With PBEsol, we obtain for Ni2ZnCu (Fm-3m) a volume of 11 Å³ per atom.
As measured, Fe3Si (Fm-3m) has a volume of 11.24 Å³/atom (diffraction). With PBE, we obtain for triiron silicide (Fe3Si) (Pm-3m) a volume of 12 Å³ per atom.
In experiments on Pt (Fm-3m), the volume is 15.09 Å³/atom (diffraction). Calculations on Pt (Fm-3m) with LDA yield a volume of 15 Å³ per atom.
With PBEsol, we obtain for Mg2Zn2SiGeO8 (Imm2) a volume of 10 Å³ per atom.
Calculations on Ga2AsBi (R3m) with PBEsol yield a volume of 27 Å³ per atom.
With PBEsol, we obtain for Sn2SiGeO8 (Cmmm) a volume of 10 Å³ per atom.
With SevenNet-0 (machine-learned potential), we obtain for In3PAs2 (C2221) a volume of 28 Å³ per atom.
Calculations on hafnium zirconium titanium nitride (HfZr2Ti2N5) (Immm) with RPBE yield a volume of 11 Å³ per atom.
Calculations on RuCoPt3Al5 intermetallic (Amm2) with PET-OMat-S (machine-learned potential) yield a volume of 14 Å³ per atom.
In experiments on Si (Fd-3m), the volume is 20.02 Å³/atom (298 K, diffraction). Calculations on silicon (Si) with revPBE yield a volume of 21 Å³ per atom.
Calculations on niobium titanium nitride (NbTiN2) (P4/mmm) with MACE-MPA-0 (machine-learned potential) yield a volume of 10 Å³ per atom.
With PET-OMat-S (machine-learned potential), we obtain for Si5GeC6 (P31m) a volume of 11 Å³ per atom.
With PET-OMat-S (machine-learned potential), we obtain for Ge2STe (Cm) a volume of 25 Å³ per atom.
In the lab, ZnGeP2 (I-42d) shows a volume of 20.05 Å³/atom (diffraction). With LDA, we obtain for chalcopyrite zinc germanium phosphide (I-42d) a volume of 19 Å³ per atom.
With PBEsol, we obtain for zirconium hafnium carbide (ZrHfC2) (P4/mmm) a volume of 12 Å³ per atom.
Calculations on ScInN2 (Cm) with PBEsol yield a volume of 12 Å³ per atom.